Computed values

At the PBEsol level, In3BAsSb3 [Pm] shows a Debye temperature Θ_D from the average sound velocity of 202.7 K.

According to HSE06, SrMg2H6 [P-31m, No. 162] (biaxial ε_∥ = -2.25%, (11-20) plane) has a perpendicular strain ε_⊥ along the (11-20) normal of 1.641 %.

Experiment gives unstrained ZnS (2H, P63mc) a band gap of 3.91 eV (2 K, gap at Gamma). At the SCAN0 level, wurtzite ZnS [P63mc] (+2.25% uniaxial strain along [1-100], other dimensions held) shows a theoretical lowest direct band-gap energy E_dir of 4.294 eV.

At the r2SCAN level, In2AlGaP3As [Cm, No. 8] ((010) biaxial strain, ε_∥ = +1%, ε_⊥ = 0) shows a theoretical lowest direct band-gap energy E_dir of 1.268 eV.

At the PET-MAD-S 1.6+D3(BJ) (machine-learned potential) level, Rb2CaThSe4 [P2/m, No. 10] shows a cell volume per atom of 31.8 A^3/atom.

According to PET-MAD-S 1.6 (machine-learned potential), Al5P2Sb3 [R3m] has an incompressibility of 60 GPa.

According to PBEsol, CsNaZn2P2 [P4mm, No. 99] has an electron effective mass of 0.12 m0.

At the r2SCAN level, Al3P2Sb [P3m1, No. 156] (-0.8% uniaxial deformation along [11-20]) shows a mean transverse normal strain of 0.190 %.

According to PBE0-1/3, Ba2InRh3O8 [R3m, No. 160] has a cell volume per atom of 14.9 A^3/atom.

According to r2SCAN, Cs2SnBr4I2 [I4/mmm, No. 139] (remark: doubtful) has an average high-frequency dielectric constant of 3.482 and an isotropically averaged refractive index n(λ → ∞) of 1.866.

According to PBEsol, TiPdNiAl [F-43m, No. 216] has a cell volume per atom of 13.6 A^3/atom.

At the HSE06 level, RhSn2 [Fm-3m] (+1% biaxial strain in the (001) plane) shows a lowest ω_opt(Γ) (< 0 if imaginary) of 135.9 1/cm.

According to PBEsol, SrPtZn [P4/nmm, No. 129] (remark: without LO-TO splitting) has an ω_max(Γ) of 175 1/cm.

According to PBEsol, BaPdAsO6 [P312, No. 149] (remark: without LO-TO splitting) has an ω_max(Γ) of 663 1/cm.

At the PBEsol level, LaPd2PtAuAg [Cm, No. 8] shows a cell volume per atom of 18.4 A^3/atom.

According to SevenNet-l3i5 (machine-learned potential), Y2CSe [R-3m] has a cell volume per atom of 20.3 A^3/atom.

At the TM level, La2ZnGa [P4/mmm, No. 123] shows a DOS near E_F (about ±0.2 eV) of 1.023 states/eV per atom and an average Fermi velocity of 2.950 10⁵ m/s.

As measured, CaZrSi2O7 (C2) has a volume of 12.38 Å³/atom (diffraction). At the r²SCAN+D3(BJ) level, gittinsite (CaZrSi2O7) shows a cell volume per atom of 12.3 A^3/atom.

At the PET-OMat-S (machine-learned potential) level, Pd4InGa3Sn4 [P-43m, No. 215] shows an incompressibility of 74 GPa.

At the RS-DDH level, CaC4S4 [I4_1/amd, No. 141] shows a theoretical lowest direct band-gap energy E_dir of 2.867 eV.

At the HSE06 level, Fe2CoSn [F-43m, No. 216] shows a cell volume per atom of 14.4 A^3/atom.

At the PBEsol level, ZnHfN2 [P3m1, No. 156] shows a theoretical lowest direct band-gap energy E_dir of 2.474 eV.

At the r2SCAN level, Ir3Ni [R-3m] shows a DOS near E_F (about ±0.2 eV) of 1.040 states/eV per atom, an average Fermi velocity of 4.824 10⁵ m/s, a spin polarization around the Fermi energy of -22.01 % and a largest on-site spin moment of 0.653 μ_B.

According to HSE06, SrIn4 [I4/mmm, No. 139] has a theoretical E_g of 0.00 eV.